With optB88-vdW, we obtain for Al4CN2O in I-42m (at 12 GPa) a theoretical band gap of 2.1 eV.
Calculations on V5Ge in Cmmm (at 15 GPa) with HSE06 yield a theoretical band gap of 0.0 eV.
Calculations on RbAlAsH in P3m1 with GW (G0W0 from HSE06) yield a theoretical band gap of 3.6 eV.
Calculations on Sc4In2C in I4/mmm (on the lattice of Sc4In2O) with r²SCAN+rVV10 yield a theoretical band gap of 0.0 eV.
Calculations on HfAuCu4 in F-43m (-1% biaxial strain in the (001) plane) with mBEEF yield a theoretical band gap of 0.0 eV.
Calculations on AuAlS2 in R-3m with HSE03+SOC yield a theoretical band gap of 2.2 eV.
With HISS+SOC, we obtain for YTi2InC in P4/mmm (on the lattice of ScTi2InC) a theoretical band gap of 0.0 eV.
Calculations on VRu5 in Cmmm (on the lattice of VNi5) with HISS yield a theoretical band gap of 0.0 eV.
With PBE0, we obtain for Cu2ZnSiSSe3 in Cm a theoretical band gap of 2.5 eV.
With r2SCAN, we obtain for GdTaO4 in P2/c (-2% biaxial strain in the (001) plane) a theoretical band gap of 4.5 eV.
Calculations on CdHg3O4 in Pm (+2% biaxial strain in the (010) plane) with HSE06+D3(BJ) yield a theoretical band gap of 1.4 eV.
Calculations on TiSiC2 in P-4m2 (-1.5% uniaxial strain along [110]) with HSE06 yield a theoretical band gap of 1.6 eV.
With PBEsol+DMFT, we obtain for Ca4Mn4Sn3Ge in I4mm (remark: not the ground state) a theoretical band gap of 0.0 eV.
With HSE06, we obtain for Ga2AsSb in Pmm2 a theoretical band gap of 0.5 eV. Experimentally, GaAs0.5Sb0.5 (alloy, F-43m) has a band gap of 0.81 eV.
Calculations on GaAl2As3 in Immm with HSE06 yield a theoretical band gap of 0.0 eV.
Calculations on Cu2GeS3 in P31m with HISS yield a theoretical band gap of 0.0 eV. When Cu2GeS3 (Cc) is measured, the band gap is 1.65 eV (powder, 295 K, quantum-efficiency edge).
With vdW-DF-cx, we obtain for Hf3PtCu2 in P4/mmm a theoretical band gap of 0.0 eV.
With LDA, we obtain for NaCdPO4 in I-4 (-3% biaxial strain in the (100) plane) a theoretical band gap of 3.2 eV.
Calculations on Ga3AlO6 in R-3 with HSE06 yield a theoretical band gap of 4.8 eV. Measurements on Al0.5Ga1.5O3 (alloy, monoclinic beta, C2/m) find a band gap of 5.15 eV (film, XPS energy loss onset).
With BLYP, we obtain for Sc2RuZn2 in I4/mmm a theoretical band gap of 0.0 eV.
With RS-DDH+SOC, we obtain for MgAg2SiS4 in I-42m (at 1 GPa) a theoretical band gap of 2.9 eV.
With PBE0, we obtain for Cs2RbK3At6 in Cm a theoretical band gap of 4.5 eV.
Calculations on ZnSnPAs in I212121 with r2SCAN yield a theoretical band gap of 0.8 eV.
With PBEsol, we obtain for Sc4HfTiIr6 in C2/m (+1% biaxial strain in the (100) plane) a theoretical band gap of 0.0 eV.
Calculations on cinnabar (HgS) in P3221 with sX-LDA yield a theoretical band gap of 2.0 eV. When HgS (P3221) is measured, the band gap is 2.0 eV (hexagonal, 300 K).
Calculations on Ta2V in I4/mmm (on the lattice of Ta2Nb) with MS-PBEl yield a theoretical band gap of 0.0 eV.
Calculations on TiNb7 in P4/mmm with vdW-DF3-opt1 yield a theoretical band gap of 0.0 eV. When Nb0.875Ti0.125 (alloy, Im-3m) is measured, the band gap is 0 eV (a metal, no gap).
Calculations on Ba2CuO2F2 in I4/mmm with HSE06 yield a theoretical band gap of 0.0 eV.
With rSCAN, we obtain for RbKPdBr4 in Pmmm (+1.12% shear strain between [001] and [100]) a theoretical band gap of 1.4 eV.
With HSE12s, we obtain for ScCd2 in P6/mmm (on the lattice of ScZn2) a theoretical band gap of 0.0 eV.
Calculations on CuAlSnSe4 in I-4 (-1% biaxial strain in the (001) plane) with DD-RSH-CAM yield a theoretical band gap of 2.1 eV. Measurements on unstrained CuAlSnSe4 (tetragonal) find a band gap of 1.9 eV.
With HISS, we obtain for HfTiN2 in R-3m a theoretical band gap of 0.0 eV.